Computed values

Q: What does r2SCAN+SOC give for a neutral Y vacancy (site 1 of 2) in Y2Cu2GeSn (P3m1) (24-atom cell, from the pure elements) (remark: doubtful: it includes the strain energy of another functional's geometry)?
A: The defect formation enthalpy ΔHf is 3.56 eV.

Task: estimate the PBEsol result for Ta5Nb2 (I4/mmm) (remark: without LO-TO splitting).
Answer: highest optical phonon frequency at Γ 205 cm⁻¹

Task: estimate the HSE06 result for the (100) surface of FrNa2SbS4 (I-42m) (3.7 Å film).
Answer: E_surf 0.24 J/m^2

Q: What does PBEsol give for N2TiW (#156)?
A: The formation energy from the elements is -0.82 eV per atom.

Q: What does HSE06 give for the (010) surface of Ca5As4P4 (C2/m) (12.1 Å film)?
A: The ionization potential is 4.07 eV.

Task: estimate the r²SCAN result for Sb_P (site 4 of 4) in Al5As2GaP4 (#8) (1 in 12).
Answer: lattice constant a 14.61 Å, unit-cell parameter b 3.935 Å, c-axis length 9.396 Å, mean dopant–neighbour distance over the 4 closest atoms 2.586 Å and relative variation of the volume per atom 2.085 %

Task: estimate the r²SCAN result for Sr2Sb2O2Se3 (C2/m).
Answer: volume per atom 24.0 Å3/atom
Experiment gives Sr2Sb2O2Se3 (P21/c) a volume of 24.05 Å³/atom (295 K, diffraction).

Q: What does HSE06 give for neutral As_Se (site 1 of 2) in AsSc5Se4 (#71) (30-atom cell, from the pure elements) (remark: doubtful: it includes the strain energy of another functional's geometry)?
A: The defect formation enthalpy ΔHf is 0.04 eV.

Q: What does PBEsol give for S5Sc5Se (#2) (remark: doubtful: it relaxed to a cell whose proportions differ from the given one's by over 8%)?
A: The calculated bandgap is 0.00 eV.

Q: What does HSE06 give for In4AlAs5 (Cm)?
A: The calculated bandgap is 0.80 eV.

Task: estimate the GAM result for CN6Nb4Ta3 (#156).
Answer: density of states N(E) averaged over approximately EF ± 0.4 eV 0.271 states/eV per atom

Q: What does PBEsol give for B3Hf2 (#63)?
A: The θD from elastic constants is 621.7 K.

Q: What does HSE06 give for Mg substituting for Ta in TaSi2 (P3212) (1 in 9)?
A: The density of states N(E) averaged over approximately EF ± 0.4 eV is 0.223 states/eV per atom.

Q: What does HISS give for a two-dimensional crystal of CaClO (#12) (3 layers)?
A: The calculated bandgap is 6.26 eV.

Task: estimate the r²SCAN result for a (0 0 1) slab of BPd2 (#58) (7.8 Å film).
Answer: vacuum work function 4.97 eV

Task: estimate the PBEsol result for the (010) surface of Ti5FeN6 (C2/m) (13.4 Å film) (remark: not the ground state).
Answer: E_surf 2.94 J/m^2